DFT results

[DFT (PBEsol)] AuZnInSe3 [Cc], P1 order with 71% unlike pairs (remark: doubtful: the gap is so narrow that the bands may be crossed or inverted): theoretical band gap = 0.12 eV
[TASK] BaRhO₆Cl [No. 149]: theoretical band gap = 1.30 eV
[DFT (PBEsol)] cobalt(II) antimonate (CoSb₂O₆) [No. 162] (remark: doubtful: the gap is so narrow that the bands may be crossed or inverted): theoretical band gap = 0.05 eV [measured: CoSb2O6 (P42/mnm): optical gap 1.82 eV (powder, UV-visible spectroscopy)]
[HSE06 hybrid DFT] FeIrMnGa [No. 216]: theoretical band gap = 0.00 eV